Calculated properties

InC6 (space group P6/mmm, hexagonal) | PET-OMat-S (machine-learned potential) | bulk modulus B_0 95 GPa
LaSr (space group R-3m, rhombohedral) | LDA | near-Fermi-level density of states (DOS, window half-width ≈ 0.2 eV) 1.551 states/eV per atom | average band velocity magnitude at E_F 2.705 10⁵ m/s | total energy with respect to the Cmmm structure -30.71 meV/atom
Al2Mo3Nb3 (space group R32, rhombohedral) | r2SCAN | near-Fermi-level density of states (DOS, window half-width ≈ 0.2 eV) 0.899 states/eV per atom
Ag5PS4I2 (space group Amm2), -1% biaxial strain in the (001) plane | PET-OMat-S (machine-learned potential) | minimum optical phonon frequency ω_min at the Γ point (imaginary modes negative) 13.60 cm-1
ZrFe2SrO6 (space group P4/mmm, tetragonal) | LDA | near-Fermi-level density of states (DOS, window half-width ≈ 0.2 eV) 0.566 states/eV per atom | DOS spin polarization near E_F -53.48 % | maximum local spin moment 1.692 Bohr magnetons
Al4P3As (space group R3m, rhombohedral), +3% shear deformation between [0001] and [11-20] | PBE | m_e* 0.34 mₑ
PtNi (space group R-3m, rhombohedral) | PBE | near-Fermi-level density of states (DOS, window half-width ≈ 0.2 eV) 1.451 states/eV per atom | average band velocity magnitude at E_F 3.290 10⁵ m/s | DOS spin polarization near E_F -67.59 % | maximum local spin moment 0.810 Bohr magnetons; vs measured: Ni0.5Pt0.5 (alloy, Fm-3m): ordered moment = 0.28 μB (for Ni, magnetic diffuse neutron scattering)
HfAl2SrO6 (space group P4/mmm, tetragonal) | LDA | mean atomic volume 10 Å³ per atom
Nb2TaP3 (space group I4/mmm, tetragonal) | r2SCAN | near-Fermi-level density of states (DOS, window half-width ≈ 0.2 eV) 0.736 states/eV per atom
LaBC (space group I4mm, tetragonal) | PET-OMat-S (machine-learned potential) | ΔE_f 0.1 eV/atom
In3Au (space group P4/mmm, tetragonal) | PBEsol (remark: doubtful: it includes the strain energy of another functional's geometry) | ΔE_f -0.1 eV/atom
GaScO3 (space group R3c, rhombohedral), in the ScAlO3 lattice | PBEsol | C33 293.2 GPa | C44 87.62 GPa | Voigt-Reuss-Hill Poisson ratio ν_VRH 0.352 | longitudinal wave speed c_L in a polycrystal 8.182 km s⁻¹ | S-wave velocity of the polycrystalline material 3.913 km s⁻¹ | Debye temperature derived from elastic moduli 613.6 K
SnGe3 (space group P3m1, trigonal), +1.5% shear deformation between [1-100] and [0001] | r2SCAN | near-Fermi-level density of states (DOS, window half-width ≈ 0.2 eV) 0.050 states/eV per atom
MoNbS2Se2 (space group P3m1, trigonal) | PBE+D3(BJ) | near-Fermi-level density of states (DOS, window half-width ≈ 0.2 eV) 0.472 states/eV per atom
Ga5InAs6 (space group P3m1, trigonal) | r2SCAN | mean atomic volume 24 Å³ per atom
AlGaIn2S6 (space group P-6m2, hexagonal) | PBEsol | minimum optical phonon frequency ω_min at the Γ point (imaginary modes negative) -120.4 cm-1
Co3W3Ge2Si (space group P-62m, hexagonal) | PET-OMat-S (machine-learned potential) | mean atomic volume 13 Å³ per atom
Ga3In2P5 (space group R3m, rhombohedral) | PBE | m_e* 0.11 mₑ
InCu (space group Pm-3m, cubic) | MACE-MPA-0 (machine-learned potential) | total energy with respect to the Imma structure 37.53 meV/atom
Sb2S3, sheet, -2% biaxial strain in its plane | PBE | average nearest-neighbor distance ⟨d_NN⟩ 2.496 Å | minimum first-shell coordination distance d_min of Sb 2.468 Å | longest Sb bond length in the first coordination shell 2.855 Å
α-BeO, uniaxial strain ∥ [11-20]: +1% | PBEsol | total energy per atom referenced to zero strain 0.755 meV/atom | uniaxial stress (+ tensile, − compressive) 3.789 GPa
VHfCu2O4 (space group P4/mmm, tetragonal), 8 GPa | PBEsol | near-Fermi-level density of states (DOS, window half-width ≈ 0.2 eV) 0.334 states/eV per atom | DOS spin polarization near E_F 36.19 % | maximum local spin moment 2.039 Bohr magnetons
Sn2SSe2Te (space group P3m1, trigonal), in the Mo2SSe2Te lattice | r2SCAN+rVV10 | near-Fermi-level density of states (DOS, window half-width ≈ 0.2 eV) 0.458 states/eV per atom
Cu3Ge (space group Pmmn), on the lattice of Cu3Sn | PBEsol | near-Fermi-level density of states (DOS, window half-width ≈ 0.2 eV) 0.311 states/eV per atom